{"formula": "In₂BAs₃", "sg": "P3m1, #156", "xc": "PBE", "calculated E_gap [eV]": 0.00}
{"formula": "ZrTiO₄", "sg": "Cmmm, #65", "experimental value": "ZrTiO4 (alloy, Pbcn): band gap = 3.65 eV (diffuse reflectance at room temperature)", "xc": "LDA", "calculated E_gap [eV]": 2.00}
{"formula": "Fe₃Co₄Pt₅", "sg": "Pmmm, #47", "xc": "PBE", "calculated E_gap [eV]": 0.00}
{"formula": "CaBaSn2O6", "sg": "P4/mmm", "xc": "HSE06@PBE", "calculated E_gap [eV]": 2.99}
{"formula": "WIrAl₃", "sg": "I4mm, #107", "xc": "PBEsol", "calculated E_gap [eV]": 0.00}
{"formula": "ScTaO₄", "sg": "Cmmm, #65", "case": "ε_biax = +0.8% in the (001) plane", "xc": "LDA", "calculated E_gap [eV]": 2.37}
{"formula": "B2 AuZn", "experimental value": "band gap = 0 eV (CsCl type, a metal, no gap)", "xc": "SCAN", "calculated E_gap [eV]": 0.00}
{"formula": "NaLiC₂", "sg": "C2/c, #15", "case": "ε_biax = +1.5% in the (001) plane", "xc": "PBE", "calculated E_gap [eV]": 3.49}
{"formula": "AuTlTe₂", "sg": "I-4m2, #119", "case": "lattice fixed to that of AgTlTe₂", "xc": "PBEsol", "calculated E_gap [eV]": 0.00}
{"formula": "BaGeF₆", "sg": "R-3m, #166", "case": "(0001) biaxial strain, ε_∥ = +2.4%, ε_⊥ = 0", "xc": "HSE06", "calculated E_gap [eV]": 7.83}
{"formula": "CdI2-type HfSe₂", "case": "ε_biax = +3% in the (0001) plane", "experimental value": "unstrained HfSe2 (CdI2 type, P-3m1): band gap = 1.13 eV (indirect, optical absorption)", "xc": "LDA", "calculated E_gap [eV]": 0.20}
{"formula": "SrSn₃O₄", "case": "free-standing 2D crystal", "xc": "r²SCAN+D3(BJ)", "calculated E_gap [eV]": 1.98}
{"formula": "Ge₃C₅", "sg": "Cm, #8", "case": "at 1.5 GPa", "xc": "PBE0@PBE", "remark": "doubtful: the step to a band edge, which was taken from another method's bands, may not hold here", "calculated E_gap [eV]": 1.44}
{"formula": "K₂TeBr₃I₃", "sg": "R3m, #160", "xc": "HSE06@PBE", "calculated E_gap [eV]": 2.06}
{"formula": "GaAl2Br9", "sg": "P-3m1", "xc": "PBE", "calculated E_gap [eV]": 0.00}
{"formula": "ZrTi₂MoSi₈", "sg": "C222, #21", "case": "under uniaxial strain of -3.6% in the [001] direction", "xc": "PW91", "calculated E_gap [eV]": 0.00}
{"formula": "La₂PbSnO₆", "sg": "R-3, #148", "case": "lattice fixed to that of La₂PbTiO₆", "xc": "r²SCAN0", "calculated E_gap [eV]": 3.67}
{"formula": "Ba₂MgF₆", "sg": "P-3m1, #164", "xc": "HSE06@PBE", "calculated E_gap [eV]": 7.23}
{"formula": "Zn₂Sn₂P₃As", "sg": "C2, #5", "case": "ε_biax = -1% in the (010) plane", "xc": "GLLB-SC", "calculated E_gap [eV]": 1.30}
{"formula": "RuIrO₄", "sg": "P2₁/c, #14", "case": "(001) biaxial strain, ε_∥ = -4.5%, ε_⊥ = 0", "xc": "PBEsol", "calculated E_gap [eV]": 0.00}
{"formula": "4H-SiC", "sg": "P6₃mc, #186", "case": "ε_biax = +1.6% in the (0001) plane", "experimental value": "unstrained SiC (4H, P63mc): band gap = 3.27 eV", "xc": "HSE06@PBE", "calculated E_gap [eV]": 3.12}
{"formula": "La3LuO6", "sg": "Cm", "xc": "PBEsol", "calculated E_gap [eV]": 3.84}
{"formula": "TiSnSi₂O₈", "sg": "P-4m2, #115", "xc": "HSE03", "calculated E_gap [eV]": 5.12}
{"formula": "Mg3PAs", "sg": "Pmm2", "case": "-3% biaxial strain in the (010) plane", "xc": "GW (G0W0@PBE)", "calculated E_gap [eV]": 1.58}